First-principles data

compound	space group	case	theory	remark	result	expt.
Ag$_{2}$HfBr$_{4}$Cl$_{2}$	C2/m, no. 12	-	rVV10	-	formation energy -1.24 eV per atom	-
BeZnCdS$_{2}$Se	P2$_{1}$, no. 4	-	HSE06	-	hole mass (harmonic mean over directions) 0.419 m_e; shear modulus (Hill average) 32.93 GPa; Young's modulus (Hill average) 85.64 GPa; highest zone-centre vibration of the computed cell 547.7 cm⁻¹; energy of mixing from Be2CdS2Se and Zn2CdS2Se in the Cmc21 structure 4.201 meV/atom; Poisson's ratio (Hill average) 0.300	-
ZrZn$_{2}$Sb	I-4m2, no. 119	-	HSE06	-	density of states within about 0.2 eV of the Fermi level 0.293 states/eV per atom; mean Fermi velocity 6.187 10⁵ m/s	-
hcp Pb	P63/mmc	started as hcp	r2SCAN	-	volume 31.0 Å³ per atom	volume 29.31 Å³/atom (diffraction)
Be$_{2}$Br$_{3}$I	Cm, no. 8	-	rVV10	-	hole mass (harmonic mean over directions) 2.069 m_e; shear modulus (Hill average) 6.63 GPa; Young's modulus (Hill average) 16.93 GPa; Poisson's ratio (Hill average) 0.277	-
NaAgAl$_{2}$S$_{4}$	I-4, no. 82	ε$_{biax}$ = +2% in the (001) plane, all other strains zero	r2SCAN	-	lowest optical phonon at the zone centre (negative if imaginary) 56.37 cm⁻¹	-
MgCd5S2Te4	P3m1	at 1.5 GPa	HISS	-	lowest optical phonon at the zone centre (negative if imaginary) 20.40 cm⁻¹	-
SnGe3Si6	I-4m2	-1% uniaxial strain along [110]	PET-MAD-S 1.6 (machine-learned potential)	-	volume 22.1 Å³ per atom	-
LaAuZn$_{2}$Ga	I-4m2, no. 119	-	HSE06	-	bulk modulus 79 GPa	-
Cs2SrCaBr6	Fm-3m	-	HSE06	without LO-TO splitting	highest zone-center phonon frequency 199 cm⁻¹	-
LuNbSi	P4/nmm, no. 129	-	HISS	-	density of states within about 0.2 eV of the Fermi level 0.808 states/eV per atom	-
MgZnHfTiN$_{4}$	P2/m, no. 10	-1.2% isotropic strain within the (001) plane	PBEsol	doubtful	mean electronic relative permittivity 10.88; long-wavelength refractive index (mean over directions) 3.299	-
TaNb$_{2}$RuN$_{4}$	Pmm2, no. 25	-	HSE06	-	calculated band gap 0.00 eV	-
ZrTiSe$_{4}$	P2/m, no. 10	-	LDA	-	density of states within about 0.2 eV of the Fermi level 0.256 states/eV per atom	-
YScSb$_{2}$O$_{8}$	I-4m2, no. 119	-	PBEsol	-	static dielectric constant 17.3	-
Cr$_{2}$Mn$_{3}$Al	P4/mmm, no. 123	+1.5% isotropic strain within the (001) plane	HSE06	-	lowest optical phonon at the zone centre (negative if imaginary) 136.1 cm⁻¹	-
TaAgPtPd	I-4m2, no. 119	in the unit cell of TaRhPtPd	PBEsol	-	resistivity from phonons at 300 K (in the basal plane) 38.93 μΩ cm; resistivity from phonons at 300 K (along c) 88.59 μΩ cm; electron-phonon coupling constant λ 0.687; electrons' mean free path at 300 K 4.138 nm	-
MoTiSe$_{2}$Te$_{2}$	P2/m, no. 10	-	MS0	-	density of states within about 0.2 eV of the Fermi level 0.649 states/eV per atom	-
Ba$_{3}$Zr$_{2}$PbO$_{9}$	P-3m1, no. 164	-0.75% isotropic strain within the (0001) plane	HSE06	-	calculated band gap 4.52 eV	-
Mg$_{2}$Zn$_{2}$SnSiO$_{8}$	C2/m, no. 12	-	r2SCAN+rVV10	-	mean electron effective mass 0.31 electron masses	-
Ta$_{2}$Al$_{3}$	P4/m, no. 83	-	r2SCAN-L	-	volume 16.2 Å³ per atom	-
MnCo$_{5}$Ni$_{2}$	I4/mmm, no. 139	-	MS-B86bl	-	density of states within about 0.2 eV of the Fermi level 0.511 states/eV per atom; spin polarisation near the Fermi level -37.64 %; largest spin moment on one atom 3.343 μB	-
Ru$_{3}$Co$_{2}$Al$_{5}$	P4/mmm, no. 123	-	mBEEF	doubtful: the k-mesh, or the interpolation on it, may be too coarse	density of states within about 0.2 eV of the Fermi level 0.537 states/eV per atom	-
Ag$_{2}$HgSiTeSe$_{3}$	Pmn2$_{1}$, no. 31	-	MACE-MPA-0 (machine-learned potential)	-	bulk modulus 38 GPa	-
ScRu3B2	P6/mmm	-	PBEsol	-	bulk modulus 252 GPa	-
MgPbSSe	C2/m	-	r2SCAN	-	mean electron effective mass 0.32 electron masses	-
Mg6GeO8	Fm-3m	-4.5% biaxial strain in the (001) plane, other dimensions held	PBEsol	-	calculated band gap 4.76 eV	-
Cs3Sc2AlSb3H3	R3	-	PBEsol	-	lowest optical phonon at the zone centre (negative if imaginary) 39.14 cm⁻¹; mean electronic relative permittivity 6.720; long-wavelength refractive index (mean over directions) 2.592	-
In$_{2}$Ga$_{3}$P$_{4}$As	R3m, no. 160	-	HSE06	-	volume 23.0 Å³ per atom	-
Ca$_{2}$PtGaO$_{6}$	R-3, no. 148	8 GPa	PBEsol	-	volume 10.7 Å³ per atom	-
HgZn3SeTe3	P3m1	-	HSE06	-	formation energy -0.55 eV per atom	-
NbPt2V	P4/mmm	-	HSE06	-	elastic constant C13 152.9 GPa; elastic constant C33 485.6 GPa; elastic constant C44 161.0 GPa; Poisson's ratio (Hill average) 0.271; longitudinal speed of sound in a polycrystal 5.526 km/s; transverse speed of sound in a polycrystal 3.096 km/s	-